Calculated properties

Experimentally, Al (Fm-3m) has a volume of 16.41 Å³/atom (diffraction).
Q: What does r2SCAN give for Al in I4/mmm?
A: The average volume per atom is 16.0 Å^3/atom.

Q: What does PBEsol give for the Pb_Bi defect in TaBiN2S in P-6m2 (25% Pb)?
A: The density of states within about 0.4 eV of the Fermi energy is 0.246 states/eV per atom.

Task: estimate the PBEsol result for the (11-20) surface of SrZrBi2 in R-3m (6.5 Å film).
Answer: surface energy σ 0.80 J/m²

Task: estimate the r2SCAN result for the Sn_Sb defect (next to 1 Al and 3 In) in Al3In2Sb2As3 in Cm (1 in 6) (remark: doubtful).
Answer: ΔE_sub 0.83 eV

Q: What does SevenNet-0 (machine-learned potential) give for the neutral v_O defect (next to 1 Ge and 2 Si) in SnGeSi2O8 in Cmm2 (24-atom cell, from the pure elements)?
A: The formation enthalpy is 4.23 eV.

Task: estimate the r2SCAN result for the (010) surface of NiCu5 in C2/m (3.8 Å film) (remark: doubtful: it includes the strain energy of another functional's geometry).
Answer: surface energy σ 1.87 J/m²

Task: estimate the HSE06@PBE result for a 2D slab of Hf3S4Se2.
Answer: computed largest energy gap near the Fermi level 1.667 eV and computed HOMO-LUMO gap 1.667 eV

Measurements on MnSi (P213) find a = 4.557 Å (cubic) and a density of 5.9 g/cm³ (288 K).
Q: What does PBE give for FeSi-type MnSi?
A: The a-axis lattice constant is 4.518 Å, the crystal density is 5.980 g/cm^3, the mean NN distance is 2.279 Å and the smallest interatomic separation is 2.279 Å.

Task: estimate the PBE result for B substituting for Al (site 3 of 3) in CoAg2Al3 in P3m1 (1 in 12).
Answer: ΔE_sub 1.52 eV

Q: What does PBE give for the As_S defect in a sheet of ZrS2 (under +1% of biaxial strain in its plane, 7.14% As)?
A: The vacuum work function is 6.21 eV.

Task: estimate the PBEsol result for TiMoGe2Si2 in C2.
Answer: density of states within about 0.2 eV of the Fermi energy 0.457 states/eV per atom

Task: estimate the LDA result for a 2D slab of RhAsI in P3m1 (3 layers).
Answer: density of states within about 0.2 eV of the Fermi energy 0.575 states/eV per atom

Q: What does PET-OMAD-S (machine-learned potential) give for the neutral v_Nb defect in NbSiC2 in P6_3mc (32-atom cell, from the pure elements)?
A: The formation enthalpy is 3.77 eV.

Q: What does PBEsol give for the (110) facet of FeB in I4_1/amd (4.1 Å film)?
A: The surface energy σ is 2.56 J/m².

In experiments on PbSe (Fm-3m), the electron affinity is 4.2 eV.
Task: estimate the PBEsol result for the (110) facet of B1 PbSe (17.5 Å film).
Answer: electron affinity 4.06 eV

Task: estimate the r2SCAN+D3(BJ)-ATM+SOC result for ReMoS3Se in P3m1 (remark: doubtful: the cell's symmetry or starting geometry may have kept it from a lower structure).
Answer: density of states within about 0.4 eV of the Fermi energy 0.361 states/eV per atom

Task: estimate the PBE result for the (11-20) facet of Zr4C3N in R-3m (8.3 Å film).
Answer: density of states within about 0.2 eV of the Fermi energy 0.296 states/eV per atom

Q: What does PET-OMat-S (machine-learned potential) give for NaCuAs in P63/mmc?
A: The average volume per atom is 20.8 Å^3/atom.

Q: What does LDA give for a sheet of vulcanite CuTe in Pmmn (2 layers)?
A: The vacuum work function is 4.69 eV.

Q: What does LDA give for NbTiO4 in Cmmm?
A: The density of states within about 0.2 eV of the Fermi energy is 0.574 states/eV per atom.

Task: estimate the PW91 result for the (001) facet of Pd2Pt in I4/mmm (11.9 Å film).
Answer: density of states within about 0.2 eV of the Fermi energy 2.041 states/eV per atom

Task: estimate the SevenNet-l3i5 (machine-learned potential) result for the (010) facet of CrB-type YGe (21.5 Å film).
Answer: surface energy σ 0.67 J/m²

Q: What does SevenNet-0 (machine-learned potential) give for Pb2TiBeCa in P4/nmm?
A: The K_0 is 57 GPa.

Q: What does PBE0 give for Ga2InAlAs4 in Pm?
A: The computed E_g is 1.78 eV.